Calculated properties

Calculations on CaMgMo3O8 (P63mc) (temperature: 300) with Boltzmann equation in PET-MAD, on a structure that the potential relaxed and DFT didn't yield an off-diagonal share of the lattice thermal conductivity at 300 K in an MLIP-based BTE calculation of 6.00 %, a 4ph share of the total scattering rate of heat-carrying phonons at 300 K (phonon BTE with an ML potential) of 5.0 %, a Λ50 at 300 K (phonon BTE, MLIP) of 22.6 nm, an aa component of the lattice thermal conductivity tensor at 300 K (phonon Boltzmann equation, ML interatomic potential) of 7.43 W m-1 K-1, a κL along b at 300 K (BTE, MLIP) of 7.43 W m-1 K-1 and a κph ∥ c (300 K, BTE, ML potential) of 3.53 W m-1 K-1. With r2SCAN, we obtain for TiNiPd2 (Cmcm) a ΔEf of -0.56 eV atom⁻¹. Calculations on Ru3IrHgSb9Te3 (R3) with r2SCAN yield a density of 8.79 g/cm3 and a cohesive energy per atom of 3.61 eV atom⁻¹. With PBEsol, we obtain for Pt2Ga3(20-21) surface (P63/mmc) a surface energy of 1.11 J m-2. Calculations on Gd2Fe3Ni7 (C2/m) with r2SCAN yield a maximum on-site magnetic moment of 7.20 μ_B, a magnetization of 0.23 T, a spin polarization ratio at the Fermi energy (absolute value) of 54 % and a ferromagnetic stabilization energy relative to the lowest competing magnetic order of -40 meV per magnetic atom. Calculations on TlReO4 (I41/a) with r2SCAN+rVV10 yield a maximum phonon frequency ω_max at the Gamma point (no NAC) of 985 cm-1, a dominant Raman peak position (120–400 cm⁻¹ window) of 339 cm-1, a Raman efficiency of the most intense line between 120 and 400 cm⁻¹ of 290.1 10⁻⁹ per cm and steradian, a Raman area ratio A_peak/A_total (strongest peak within 120–400 cm⁻¹ over full spectrum) of 15 % and a total Raman scattering efficiency in the 120–400 cm⁻¹ range (excluding LO modes) of 580.8 10⁻⁹ per cm and steradian. Calculations on HgBeTe2 (Pna21) (carriers: both) with HSE06 with spin-orbit coupling where it matters yield a conduction-band effective mass of 0.31 m₀. With r2SCAN, we obtain for ZnBe4O5 (P21) a net magnetization of 0.00 μB per atom. In the lab, MnAu (P4/mmm) shows an ordered moment of 4.6 μB (CsCl type, tetragonally distorted at room temperature, for Mn, extrapolated to 0 K). With r2SCAN, we obtain for MnAu (P4/mmm) a maximum on-site magnetic moment of 4.21 μ_B, a magnetization of 0.00 T, a spin polarization ratio at the Fermi energy (absolute value) of 0.00 % and a ferromagnetic stabilization energy relative to the lowest competing magnetic order of -114 meV per magnetic atom. With r2SCAN+rVV10, we obtain for Sr3NdO4 (Pm-3m) an average volume per atom of 16.5 Å^3/atom. Calculations on HfTi3Ir4GeSb3 (P-4m2) with a learned potential, harmonic, on a structure that the potential relaxed and DFT didn't yield a minimum optical mode frequency at Γ from a machine-learning force field (MLFF, imaginary modes negative) of 61 cm-1, a maximum phonon frequency at Γ from a machine-learned interatomic potential (no NAC) of 297 cm-1, a lowest phonon frequency at cell-doubling wavevectors from a machine-learning potential (negative if imaginary) of 30 cm-1, a MLIP minimum phonon frequency ω_min (negative if imaginary, otherwise 0) of 0 cm-1, a maximum phonon frequency (machine-learning potential) of 299 cm-1 and an average phonon frequency from a machine-learning interatomic potential of 173 cm-1. With r2SCAN, we obtain for PtSbP(100) surface (P213) an ionisation energy of 5.05 eV. With r2SCAN, we obtain for Tl2Si2O5(0001) surface (R32) an ionisation energy of 5.26 eV. With ensemble Monte Carlo (on r2SCAN's valleys corrected by HSE06), we obtain for InSe2 (C2/m) (remark: with imaginary phonons left out) an electron v_avg from x = 0 to 50 nm under an applied field of 20 kV/cm of 0.89 10⁷ cm/s and a drift velocity of electrons in an electric field of 20 kV/cm of 0.99 10⁷ cm/s. With the Bethe-Salpeter equation (on r2SCAN's bands), we obtain for Cs2MgP2O6 (R-3m) a lowest singlet exciton binding energy from the Bethe–Salpeter equation of 0.765 eV, an energy difference ΔE between the first non-dark singlet state and the lowest singlet state of 0.000 meV and a singlet–triplet energy gap ΔEST of 848.2 meV. With r2SCAN+rVV10, we obtain for Ga3OCl5(01-1) surface (P-1) a surface energy of 0.16 J m-2. With a fit to the RPA's screening (on r2SCAN's bands), we obtain for SrHfV2WO11 (Cc) an inverse screening length of 1.30 Å⁻¹. With HSE06, we obtain for Al2Ge3As4 (P-3m1) a density of 4.52 g/cm3 and an E_hull (compound itself excluded from the hull) of 235 meV/atom. With HSE06, we obtain for Er2HfS5 (Pnma) (remark: 4f levels left out) a computed min. direct gap of 2.04 eV. Calculations on SnSe(210) surface (P213) with r2SCAN yield a surface energy of 0.21 J m-2. Experimentally, Mg2Ga (P-62c) has a volume of 20.15 Å³/atom (diffraction) and a formation enthalpy of -27.2 kJ/mol (derived from measured fusion and liquid mixing enthalpies, fusion and mixing calorimetry). With LDA, we obtain for Mg2Ga (Pnma) (compare: elements) a volume V calculated within the local density approximation (LDA) of 18.95 Å^3/atom and a LDA formation energy of -0.141 eV atom⁻¹. As measured, Bi2O2(TeO3) (Aem2) has a band gap of 3.21 eV. With DD-r2SCANH with spin-orbit coupling, we obtain for smirnite (Bi2O2(TeO3)) a computed band gap of 3.63 eV. Calculations on Sc3B3N (P-3m1) (spin-orbit: if heavy) with r2SCAN yield a lowest principal value of ρe-ph at 300 K from r2SCAN with any correction for spin-orbit interaction of 18.02 micro-ohm cm, a resistivity anisotropy ρ_max/ρ_min (r2SCAN, with any spin-orbit correction) of 6.51, an electrical resistivity due to phonon scattering at 77 K in the Ziman approximation, using r2SCAN with any correction for spin-orbit interaction of 1.06 micro-ohm cm, a phonon-limited TCR at 300 K (r2SCAN, including any SOC correction) of 0.489 % per K, a τ_Drude (300 K, r2SCAN, SOC-corrected where applicable) of 20.0 fs and a r²SCAN intraband plasma frequency with spin-orbit coupling correction, if any of 3.12 eV. With r2SCAN, we obtain for Cu2HgTiS4(001) surface (P-42m) (remark: may be polar) a surface energy of 0.54 J m-2. Calculations on Ti2Nb2V3Zn5 (P-6m2) with PBEsol yield a net magnetization of 0.00 μB per atom. Calculations on ScNiZn(011) surface (Cmcm) (non-spin-polarized) with r2SCAN yield a surface energy of 1.55 J m-2. Calculations on Ca2ScNbO6 (P21/c) with HSE06 yield a computed band gap of 4.91 eV. With r2SCAN, we obtain for Sr3MoO6 (P1) a computed band gap of 2.65 eV. With r2SCAN, we obtain for Ra2Sn (Fm-3m) a shear modulus μ of 10 GPa and a Young's modulus E of 25 GPa. In experiments on PbS (Fm-3m), the static permittivity is 172 (300 K). Calculations on galena (PbS) (Fm-3m) with HSEsol yield a low-frequency dielectric constant of 218.3. Calculations on the (310) surface of Ta3Sb (Pm-3n) with r2SCAN yield a surface energy of 2.21 J m-2. Calculations on SrCoRhO4 (Pnma) with r2SCAN yield a density of 6.91 g/cm3, an E_hull (compound itself excluded from the hull) of 70 meV/atom and a cohesive energy per atom of 5.01 eV atom⁻¹.